r2SCAN run on LaHS (P63/mmc) finished: bulk modulus = 83 GPa
strained cells' stresses (r2SCAN+rVV10) run on AgCd2InS4 (Cm) finished: longitudinal modulus, as AMSET was given it = 78 GPa
r2SCAN run on Al2GeS (I-42d) finished: lattice thermal conductivity in its best direction at 300 K by the Boltzmann equation in r2SCAN = 17.40 W/(m K)
r2SCAN+rVV10 run on LiPd2Ag3 (P4/mmm) finished: computed band gap = 0.0 eV
r2SCAN, from the optical spectrum run on Sc5SiS4 (I4/m) finished: plasma energy of the free electrons = 4.79 eV
r2SCAN+rVV10 run on NaGaTe2 (I4/mcm) finished: lattice thermal conductivity along a at 300 K by the Boltzmann equation in r2SCAN = 0.56 W/(m K), lattice thermal conductivity along b at 300 K by the Boltzmann equation in r2SCAN = 0.56 W/(m K), lattice thermal conductivity along c at 300 K by the Boltzmann equation in r2SCAN = 2.10 W/(m K), free path beyond which half of the heat is carried at 300 K by the Boltzmann equation in r2SCAN = 6.5 nm, mean lattice thermal conductivity with one isotope of each element at 300 K by the Boltzmann equation in r2SCAN = 1.10 W/(m K), share of the heat-carrying phonons' scattering that is by four-phonon collisions at 300 K by the Boltzmann equation in r2SCAN = 27.4 %
r2SCAN run on ThNF (R-3m) finished: computed band gap = 2.6 eV; vs lab value: band gap = 3.0 eV (approximate experimental value)
r2SCAN+rVV10 run on PtTh3Te2 (P4/mmm) finished: density = 11.81 g/cm³, energy above competing phases = 218 meV/atom, cohesive energy = 6.11 eV/atom, states at Fermi level = 0.79 per eV per atom
G0W0@r2SCAN (with r2SCAN's spin-orbit coupling added) run on InAlN2 (Pna21) finished: computed least direct gap by G0W0 with spin-orbit coupling = 3.11 eV, computed excess of the least direct gap over the band gap by G0W0 with spin-orbit coupling = 0.00 eV
HSE06 run on Sc(TeO3)F (Pnna) finished: computed band gap = 4.6 eV
evGW0 run on PbTe3 (P21/m) finished: computed band gap = 0.7 eV
r2SCAN, Reuss's bound at 300 K run on TaB (Cmcm) finished: Reuss bulk modulus at 300 K by r2SCAN = 291.7 GPa; vs lab value: bulk modulus = 302 GPa (compression measurement)
HSE06 run on ZnBeTe2 (P-4m2) finished: computed least direct gap = 2.82 eV, computed band gap with spin-orbit coupling = 2.26 eV
a photodiode's simulation (drift-diffusion, with HSE06's gap and AMSET on r2SCAN's bands) run on SrCu2O2 (I41/amd) finished: photodiode bandwidth = 0.81 GHz, bandwidth-efficiency product = 0.81 GHz, saturation current density = 76.3 A/cm², quantum efficiency at 248 nm = 100 %
Meep, on r2SCAN run on HoPt7Sb2 (I4/mmm) finished: contrast of the mask's dense lines = 95.9 %, mask's difference in best focus between two pitches = 7.0 nm
r2SCAN+rVV10, from the optical spectrum run on Ac5GaTe4 (I4/m) finished: plasma energy of the free electrons = 3.07 eV
r2SCAN+rVV10 run on Hg3ZrSe2Br6 (P21/c) finished: density = 6.20 g/cm³, energy above competing phases = -11 meV/atom, cohesive energy = 2.80 eV/atom; vs lab value: Hg3ZrSe2Br6 (phase not stated): density = 6.16 g/cm³ (calculated from lattice parameters, X-ray density)
r2SCAN run on Na3CrF6 (P21/c) finished: density = 3.22 g/cm³, energy above competing phases = -40 meV/atom, cohesive energy = 4.30 eV/atom
r2SCAN run on Zr12AgAl3 (P4/mmm) finished: phonon-limited resistivity at 300 K along the best direction in r2SCAN, with any correction for spin-orbit coupling = 88.29 μΩ cm
r2SCAN with independent particles and HSE06's gap, at 589 nm run on Y4O4S3 (Cm) finished: birefringence at 589 nm, if that lies below the direct gap = 0.758, refractive index at 589 nm, if that lies below the direct gap = 2.46
r2SCAN run on Ca3Au2Zn2P4 (P-3m1) finished: energy of formation = -0.9 eV/atom
r2SCAN run on Sr2CuCoN2 (P42/mnm), (112) surface finished: ionization energy = 2.9 eV
r2SCANh run on Be3As2 (P-3m1) finished: density = 4.29 g/cm³, energy above competing phases = 191 meV/atom
r2SCAN+rVV10 run on Ni3GeH (Pm-3m) finished: volume = 9 Å³/atom